Calculated properties

In the lab, ZrTiO4 (alloy, Pbcn) shows a band gap of 3.65 eV (diffuse reflectance at room temperature). With vdW-DF-cx, we obtain for ZrTiO4 in P21 a calculated bandgap energy of 2.59 eV. Calculations on Au2As2P in C2/m with r2SCAN meta-GGA (remark: doubtful: the gap is so narrow that the bands may be crossed or inverted) yield a calculated bandgap energy of 0.06 eV. Calculations on SnGe2SeTe2 in P3m1, trigonal with HSE06 hybrid DFT yield a calculated bandgap energy of 0.45 eV. Calculations on ScInO3 in R32 with HSE06 hybrid DFT yield a calculated bandgap energy of 4.52 eV. With DFT-LDA, we obtain for a (100) film of Ni2GeSi (~9 Å thick, outermost Ge replaced by Pt) a calculated bandgap energy of 0.00 eV. Calculations on TiHfSiGeO8 in I-4m2, tetragonal with HSEsol yield a calculated bandgap energy of 4.27 eV. With DFT (PBE), we obtain for Hf4PbSnBa2O12 in Pmm2, orthorhombic a calculated bandgap energy of 3.30 eV. Calculations on Ga6As2SbP3 in Cm, monoclinic with B3LYP+D3(BJ)-ATM yield a calculated bandgap energy of 1.34 eV.